DFT results

We ran PET-OMat-S+D3(BJ) (machine-learned potential) on AcH6Rh [R-3m] and found that its ΔH_f is -0.52 eV atom⁻¹.

When ordered WS1.25Se0.75 [P3m1] is calculated with DFT (LDA) (remark: doubtful: it includes the strain energy of another functional's geometry), the ΔH_f is -0.82 eV atom⁻¹.

We ran rVV10 on Sc2Te2S [R-3m] and found that its ΔH_f is -1.42 eV atom⁻¹.

When In5Ga2Sb3As4 [R3m] is calculated with r²SCAN+SOC (remark: doubtful: it includes the strain energy of another functional's geometry), the ΔH_f is -0.29 eV atom⁻¹.

We ran OFR2 on AuZn4Zr [P6/mmm] and found that its ΔH_f is -0.29 eV atom⁻¹.

When Ga2O5Zn2 [R3m] is calculated with MACE-MPA-0+D3(BJ) (machine-learned potential), the ΔH_f is -1.82 eV atom⁻¹.

When LuSbSe [I4/mmm] is calculated with mBEEF, the ΔH_f is -1.22 eV atom⁻¹.

When Ba2AuN [R3m] is calculated with DFT-r2SCAN (remark: doubtful), the ΔH_f is -0.71 eV atom⁻¹.

When InPt3 [P63/mmc] is calculated with r²SCAN+rVV10, the ΔH_f is -0.39 eV atom⁻¹.

Measurements on CaTaN2 (R-3m) find a formation enthalpy of -643.7 kJ/mol (powder, high-temperature oxide melt drop solution calorimetry). When CaTaN2 [R-3m] is calculated with PET-OMat-S (machine-learned potential), the ΔH_f is -1.30 eV atom⁻¹.

We ran DFT-r2SCAN on AlNbO6Sr2 [P4/mmm] and found that its ΔH_f is -3.24 eV atom⁻¹.

We ran PET-OMat-S (machine-learned potential) on In5Al3As4Sb4 [R3m] and found that its ΔH_f is -0.18 eV atom⁻¹.